According to r2SCAN, MgZn2SeTe2 (Cm) has an electron effective mass of 0.17 m₀.

According to rigid-ion Morse (force field), strontium titanate (SrTiO3) (No. 38) ((010) in-plane biaxial strain of -2%) (remark: doubtful) has an E_strained − E_unstrained of 11.18 meV atom⁻¹ and a mean in-plane stress (negative in compression) of -7.646 GPa.

According to PBEsol, NbHfCN (No. 123) has a D(E) averaged from about 0.2 eV below to about 0.2 eV above EF of 0.350 states/eV per atom, a ⟨vF⟩ of 8.006 10⁵ m/s, an isotropic shear modulus μ (Hill approximation) of 193.0 GPa, an E_VRH of 477.4 GPa, a C11 of 570.6 GPa and a C12 of 236.6 GPa.

At the MACE-MPA-0+D3(BJ) (machine-learned potential) level, Al3YO6 (No. 148) shows a V/N of 11 Å^3/atom.

At the PET-OMat-S (machine-learned potential) level, fluorite-type cobalt disilicide (pressure: 12 GPa) shows a min. optical phonon freq. at Γ (imag. as negative) of 347.2 cm⁻¹.

According to PBEsol, zinc telluride (ZnTe) (No. 160) has a ρ of 5.726 g/cm3, a mean NN distance of 2.627 Å, a lattice parameter along the a axis of 4.290 Å, a c of 63.20 Å and a mean Te-site bond distance (CN = 4) of 2.629 Å. Experiment gives ZnTe (sphalerite type, F-43m) a density of 5.641 g/cm³ (298 K, X-ray diffraction).

At the PBEsol level, AlCu (P4/nmm) shows a ΔEf of -0.1 eV per atom. As measured, AlCu (C2/m) has a formation enthalpy of -9.8 kcal/mol (298 K).

According to PBEsol, Li2PtF6 (P42/mnm) (+3% biaxial strain in the (001) plane, other dimensions held) has a min. optical phonon freq. at Γ (imag. as negative) of 60.33 cm⁻¹, a mean high-frequency relative permittivity of 2.612, a long-wavelength refractive index n∞ averaged over polarisation directions of 1.616 and a birefringence n∥ − n⊥ relative to the optic axis of 0.058. In the lab, unstrained Li2PtF6 (P42/mnm) shows a refractive index of 1.61 (single crystal, middle principal value).

At the HSE06@PBE level, Sn3GeSi2N8 (No. 6) shows a calculated lowest direct band-gap energy E_dir of 2.300 eV.

According to PBE, GeTa2C2Sn (No. 156) ((0001) in-plane biaxial strain of -0.5%) has a calculated electronic band gap of 0.0 eV.

According to PBEsol, B2 GaNi has a V/N of 12 Å^3/atom. When GaNi (Pm-3m) is measured, the volume is 12.02 Å³/atom (diffraction).

At the PBE+D3(BJ) level, ScSbSe2Te (No. 160) shows an electron effective mass of 1.38 m₀.

According to GW (G₀W₀@LDA), GaScYN3 (No. 156) (cell parameters taken from YScInN3) has a calculated lowest direct band-gap energy E_dir of 2.494 eV.

According to PBEsol, TiSi3O8 (P-4m2) has a calculated lowest direct band-gap energy E_dir of 4.303 eV.

At the PET-OMAD-S (machine-learned potential) level, β-germanium nitride (No. 176) ((0001) in-plane biaxial strain of -1.2%) shows a V/N of 12 Å^3/atom.

According to PBE+U, cubic perovskite cesium manganese fluoride (cell parameters taken from CsCdF3) has a total magnetic moment per atom of 1.0 μ_B/atom.